Task: estimate the GGA-PBEsol result for AuBa2As (Fm-3m, cubic) (in the Ba2AuSb lattice).
Answer: lowest zone-center optical phonon frequency (negative if imaginary) 41.59 cm-1

Task: estimate the r²SCAN result for L10 PtFe (pressurized to 3 GPa).
Answer: a 2.718 Å, lattice constant c 3.717 Å, mass per unit volume 15.17 g/cm³, mean distance to the closest neighbouring atom 2.674 Å, shortest Fe–X distance (X in the first shell) 2.674 Å and maximum first-shell Fe–neighbour separation r_max 2.718 Å
In the lab, PtFe (P4/mmm) at ambient pressure shows a = 2.724, c = 3.72 Å (X-ray diffraction). In the lab, PtFe (tetraferroplatinum, P4/mmm) at ambient pressure shows a density of 15.07 g/cm³.